First-principles data

Formula & Symmetry & System & lab value & Functional & Remark & Result \\
\hline
TaCd$_{3}$ & Pm$\bar{3}$m & - & - & r²SCAN & - & bulk modulus 113 GPa \\
NbPtS4 & P2/m & - & - & PBE+rVV10L & doubtful: it includes the strain energy of another functional's geometry & energy of formation -0.6 eV per atom \\
Hf$_{2}$ZrSnS$_{8}$ & P$\bar{4}$2m & pressurized to 5 GPa & - & RPBE & - & calculated band gap 0.8 eV \\
WGeSi & Cmcm & +2% isotropic strain within the (010) plane & - & r²SCAN & - & lattice constant a 4.719 Å; lattice constant b 7.930 Å; lattice constant c 4.716 Å; density 10.71 g/cm³; mean distance to the nearest neighbour 2.608 Å; shortest distance from W to its first shell of neighbours 2.638 Å \\
AlHg & P$\bar{6}$m2 & - & - & PBEsol & doubtful & lattice constant c 4.493 Å \\
ordered Si$_{0.5}$Ge$_{0.5}$ & P6$_{3}$mc & (11$\bar{2}$0)-plane biaxial strain: -4.5%, cell clamped out of plane & - & HSE06 & doubtful: the gap is so narrow that the bands may be crossed or inverted & calculated smallest direct gap 0.868 eV \\
hexagonal NiSe & P63/mmc & -1% biaxial strain in the (0001) plane & - & PBE & - & density of states within about 0.2 eV of the Fermi level 0.677 states/eV per atom; energy relative to the unstrained cell 1.524 meV/atom; mean in-plane stress, positive in tension -1.879 GPa \\
ZrTi$_{3}$Si$_{3}$Ge & Pm & +2.4% isotropic strain within the (001) plane & - & PET-OMat-S (machine-learned potential) & - & energy relative to the unstrained cell 13.88 meV/atom; mean in-plane stress, positive in tension 5.648 GPa \\
FeNi & Pm$\bar{3}$m & - & FeNi (alloy, Fm-3m): ordered moment 2.6 μB (for Fe, neutron diffuse scattering) & WC & - & density of states within about 0.2 eV of the Fermi level 1.619 states/eV per atom; mean Fermi velocity 2.648 10⁵ m/s; spin polarisation near the Fermi level -78.58 %; largest spin moment on one atom 2.806 μB \\
Ni₄TbSi & Cmmm, No. 65 & +0.5% (001) biaxial strain & - & PBE & - & density of states within about 0.2 eV of the Fermi level 1.408 states/eV per atom; spin polarisation near the Fermi level -56.94 %; largest spin moment on one atom 5.792 μB; energy relative to the unstrained cell 0.548 meV/atom; mean in-plane stress, positive in tension 1.190 GPa \\
SrAg$_{4}$AsSb & R3m & uniaxially strained by -1.6% along [0001] & - & PBEsol & - & mean transverse strain 0.315 % \\
BiSb$_{3}$Se$_{2}$Te$_{4}$ & Imm2 & pressurized to 1 GPa & - & LDA & - & density of states within about 0.2 eV of the Fermi level 0.588 states/eV per atom \\